Formula; Symmetry; Theory; Volume [Å³/atom]; lab value
SnSiO4; C2; LDA; 17.3; -
NiSi; Pmmn, No. 59; PBEsol; 11.3; NiSi (Pnma): volume 12.10 Å³/atom (diffraction)